compound	space group	system	theory	result	measured
tetragonal HfO2	-	under 20 GPa pressure	LDA (VWN)	computed minimum direct energy gap 4.543 eV	HfO2 (monoclinic, P21/c) at ambient pressure: smallest direct gap 5.61 eV (powder, 300 K, diffuse reflectance)
AlCaLiF6	P-31c, No. 163	under biaxial strain of +2% in the (0001) plane	DFT-PBE	cell volume per atom 12.3 Å^3/atom	unstrained AlCaLiF6 (P-31c): volume 11.57 Å³/atom (diffraction)